crystal & space group & case & method & result & measured \\
\hline
rhombohedral germanium telluride & - & [11$\bar{2}$0]–[1$\bar{1}$00] shear strain: +3.6% & PET-OMAD-S (machine-learned potential) & mean lattice thermal conductivity at 300 K 5.554 W/(m K); lattice thermal conductivity across the c axis at 300 K 5.739 W/(m K); lattice thermal conductivity along the c axis at 300 K 5.184 W/(m K); mean lattice thermal conductivity at 300 K with a single isotope of each element 5.687 W/(m K) & GeTe (R3m): thermal conductivity = 3 W/(m K) (1e+21 carriers per cm³, 300 K, lattice part, pristine, p-type); GeTe (rhombohedral, R3m): thermal conductivity = 8 W/(m K) (300 K, total, p-type with high carrier concentration); unstrained GeTe (R3m): thermal conductivity = 3 W/(m K) (300 K, lattice part) \\
monoclinic Pb$_{2}$HgSn$_{3}$Se$_{6}$ & C2/m & ε_[010] = -2%, uniaxial & r2SCAN & longest distance from Sn to its first shell of neighbours 3.482 Å; mean transverse strain 0.592 % & - \\
VCu7 & Fm-3m & - & PET-OMat-S (machine-learned potential) & shear modulus (Hill average) 43.92 GPa; Young's modulus (Hill average) 118.2 GPa; elastic constant C11 156.5 GPa; elastic constant C12 113.3 GPa; elastic constant C44 70.35 GPa; Poisson's ratio (Hill average) 0.346 & - \\
tetragonal MgPtAl$_{5}$ & P4/mmm & - & LDA & volume 17.0 Å³/atom & - \\
trigonal CsRbLiAlH$_{6}$ & P3m1 & - & r2SCAN & calculated band gap 3.16 eV & - \\
rhombohedral ordered Sr$_{0.5}$Ca$_{0.5}$Br & R$\bar{3}$m & ε_[1$\bar{1}$00] = -3%, uniaxial & PBEsol & volume 37.3 Å³/atom & - \\
tetragonal NaBaBi & P4/nmm & - & r2SCAN & volume 37.2 Å³/atom & NaBaBi (P-62m): volume = 36.16 Å³/atom (diffraction) \\
Nb2Pd & P4/nmm & on the lattice of V2Pd & r2SCAN+D3(BJ)-ATM+SOC & density of states within about 0.2 eV of the Fermi level 0.671 states/eV per atom & - \\